First-principles data

MACE-MPA-0 (machine-learned potential) run on VO2(R), +3% uniaxial strain parallel to [110] finished: volume = 10.5 Å3/atom [experimental value: unstrained VO2 (P42/mnm): volume = 9.77 Å³/atom (diffraction)]
HSE06 run on Ti4InN2S in P-6m2, +1.2% (11-20) biaxial strain finished: density of states within about 0.2 eV of the Fermi energy = 0.398 states/eV per atom, elastic strain energy = 4.299 meV/atom, half-trace of the in-plane stress tensor (compression negative) = 4.297 GPa
r²SCAN run on Cs2RbTaS2Se2 in P2 finished: volume = 38.1 Å3/atom
BEEF-vdW run on Zr4N3 in C2/m finished: density of states within about 0.2 eV of the Fermi energy = 0.383 states/eV per atom
r²SCAN run on Mg2AlSi2 in Immm finished: bulk modulus B0 = 73 GPa
LDA run on CaOsFeP2 in I-4m2 finished: calculated E_gap = 0.00 eV
GGA-PBEsol run on TiFe4In in F-43m, +1.6% (111) biaxial strain (remark: doubtful) finished: volume = 13.0 Å3/atom
RS-DDH run on Ba2Sc2O5 in C2/m finished: calculated E_gap = 5.83 eV
MVS run on Zn3InAlSe6 in R3, +3% biaxial strain in the (0001) plane finished: harmonic average of the effective mass of holes over crystal directions = 0.661 mₑ
HSE06 run on PdSBr in C2/m finished: calculated minimum vertical band gap = 1.818 eV
MACE-MPA-0 (machine-learned potential) run on Sr2P2O5 in Immm (remark: doubtful: it relaxed to a cell whose proportions differ from the given one's by over 8%) finished: lowest optical phonon frequency at Γ (imaginary shown as negative) = -496.3 1/cm
r²SCAN run on VNi5 in F-43m, on the lattice of TaNi5 finished: average distance from each atom to its closest neighbor = 2.434 Å, mean bond length between the V site and its 16 nearest neighbours = 2.732 Å
r²SCAN run on CaInCl6 in Fm-3m finished: bulk modulus B0 = 28 GPa
rev-vdW-DF2 run on B5H9 in I4mm finished: volumetric mass density = 0.835 g cm⁻³, average distance from each atom to its closest neighbor = 1.237 Å [experimental value: density = 0.76 g/cm³ (tetragonal, single crystal)]
r²SCAN run on W2Fe3Si in P63/mmc, spins parallel finished: calculated E_gap = 0.00 eV
AM05+U run on RbFeO6I in P312 finished: magnetization M = 0.44 μ_B/atom
optB88-vdW run on C6F4Br2 in P21/c finished: average electron effective mass = 0.67 mₑ
PBEsol+DMFT run on Ni2Ti3O8 in C2/m finished: largest lasting magnetic moment of any d shell in the paramagnetic regime = 1.863 Bohr magnetons, maximum instantaneous local moment of a d shell = 1.905 Bohr magnetons
GGA-PBEsol run on Co2BiSbO8 in Immm finished: density of states within about 0.4 eV of the Fermi energy = 0.515 states/eV per atom
HSE06 run on CrMn2Co in Fm-3m (remark: doubtful: it includes the strain energy of another functional's geometry) finished: E_f = -0.18 eV per atom
r²SCAN run on Mg6GaAl in P4/mmm finished: a-axis lattice constant = 4.328 Å, c-axis lattice parameter = 8.652 Å, volumetric mass density = 2.485 g cm⁻³, average distance from each atom to its closest neighbor = 3.053 Å
LDA run on Ni3Ag in Pmm2 finished: magnetization M = 0.36 μ_B/atom
rVV10 run on NbTiMoS6 in P3m1, +2% (0001) biaxial strain finished: elastic strain energy = 10.38 meV/atom, half-trace of the in-plane stress tensor (compression negative) = 4.153 GPa
MS-B86bl run on InB5N3P3 in Cm, at the lattice parameters of GaB5N3P3 finished: density of states within about 0.4 eV of the Fermi energy = 0.155 states/eV per atom
r²SCAN run on CrAu6In in P4/mmm, (001)-layered antiferromagnetic order finished: a-axis lattice constant = 4.160 Å, c-axis lattice parameter = 8.214 Å, volumetric mass density = 15.76 g cm⁻³, average distance from each atom to its closest neighbor = 2.892 Å
r²SCAN run on USiS in P4/nmm, +2.4% (001) biaxial strain, out-of-plane dimension fixed finished: density of states within about 0.2 eV of the Fermi energy = 0.979 states/eV per atom, degree of spin polarisation around EF = 83.90 %, largest local magnetic moment (spin contribution) = 2.274 Bohr magnetons
HSE06 run on Cs6TaNbTe8 in P-43m finished: calculated minimum vertical band gap = 2.104 eV, median optical excitation energy = 5.331 eV
HISS run on Fe6PtNi2 in P-3m1 (remark: doubtful: it relaxed to a cell whose proportions differ from the given one's by over 8%) finished: volume = 12.9 Å3/atom
GGA-PBEsol run on MgCd2Zn2O5 in P1, P1 ordering finished: volume = 13.4 Å3/atom
WC run on Cs2TlCl5 in I4mm finished: average electron effective mass = 0.73 mₑ
LDA run on NbAg2 in P6/mmm, applied [0001]–[1-100] shear of +1.12% finished: calculated E_gap = 0.00 eV
GGA-PBEsol run on In2GaS in Cmcm finished: density of states within about 0.2 eV of the Fermi energy = 0.380 states/eV per atom